Computed values

Crystal	Symmetry	Case	Functional	Result	lab value
cesium triiodide	No. 62	-	GLLB-SC	calculated band gap E_g 3.20 eV	band gap = 1.79 eV (single crystal)
Bi2Te2Se	P2/m	-	PBE+D3(BJ)	ΔH_f -0.26 eV atom⁻¹	Bi2Te2Se (R-3m): formation enthalpy = -112 kJ/mol
rock salt lithium chloride(1 1 0)	-	3.6 Å slab	DFT-PBEsol	electron affinity (EA) 1.74 eV	-
WMoSi4(1 0 0)	No. 12	7.9 Å slab	DFT-PBEsol	WF 4.49 eV	-
TiVO4(1 0 0)	No. 65	13.0 Å slab	PET-OMat-S (machine-learned potential)	specific surface energy 0.28 J/m²	-
Zn2TeSe	No. 115	-	DFT-PBE	calculated band gap E_g 0.86 eV	ZnSe0.5Te0.5 (alloy, F-43m): band gap = 2.12 eV
W2MoSiGe5	No. 5	-	PET-MAD-S 1.6 (machine-learned potential)	volume per atom 14.6 Å3/atom	-
InAlN2	No. 31	neutral H interstitial, relative to the pure elements, supercell of 32 atoms	PET-OMat-S (machine-learned potential)	ΔE_f 1.02 eV	-